{"compound": "Ba2LaTaO6", "space_group": "No. 148", "method": "PBE0@PBE", "computed smallest direct gap [eV]": 6.379}
{"compound": "ordered Sr0.5Ca0.5HfO3", "space_group": "No. 225", "method": "PBEsol", "computed smallest direct gap [eV]": 3.653}
{"compound": "ordered Ba0.5Sr0.5TiO3", "space_group": "No. 225", "method": "HSEsol", "computed smallest direct gap [eV]": 3.262, "measured": "Ba0.5Sr0.5TiO3 (alloy, Pm-3m): smallest direct gap = 3.96 eV (film, optical transmittance)"}
{"compound": "B2PN", "system": "two-dimensional (2D) nanosheet, under an in-plane biaxial strain of -1.5%", "method": "PBEsol", "computed smallest direct gap [eV]": 1.556}
{"compound": "O3-sodium cobalt oxide", "system": "+3% uniaxial strain parallel to [1-100]", "method": "LDA", "computed smallest direct gap [eV]": 0.863}
{"compound": "monoclinic tungstia", "space_group": "No. 14", "system": "+2% uniaxial strain parallel to [010]", "method": "HSE06@PBE", "computed smallest direct gap [eV]": 3.010, "measured": "unstrained WO3 (P21/c): smallest direct gap = 3.5 eV (direct optical gap, photoelectrochemical)"}
{"compound": "ordered GaTe0.5Se0.5", "space_group": "No. 187", "system": "under biaxial strain of -1% in the (0001) plane", "method": "HSE06@PBE", "computed smallest direct gap [eV]": 0.988, "measured": "GaTe0.5Se0.5 (alloy, monoclinic, C2/m): band gap = 1.8 eV (nanostructure, photoluminescence)"}
{"compound": "Ba2ZrTiO6", "space_group": "Amm2", "method": "HSE06", "computed smallest direct gap [eV]": 4.627}
{"compound": "NaScSe2O6", "space_group": "Pnma", "system": "+2.25% shear strain between [010] and [100]", "method": "HSE06", "computed smallest direct gap [eV]": 5.399, "measured": "unstrained NaScSe2O6 (Pnma): optical gap = 5.5 eV (298 K, UV-vis diffuse reflectance)"}
{"compound": "4H-carborundum", "system": "-1.6% uniaxial strain parallel to [0001]", "method": "GW (G0W0@PBEsol)", "computed smallest direct gap [eV]": 4.350, "measured": "unstrained SiC (cubic, F-43m): smallest direct gap = 6.0 eV (300 K)"}
{"compound": "TlGaS2 (thallium thiogallate)", "system": "two-dimensional (2D) nanosheet, under an in-plane biaxial strain of -1%", "method": "LDA", "computed smallest direct gap [eV]": 1.256}
{"compound": "SrAl2TiO6", "space_group": "No. 123", "system": "using the SrAl2PbO6 cell parameters", "method": "SCAN", "computed smallest direct gap [eV]": 0.861}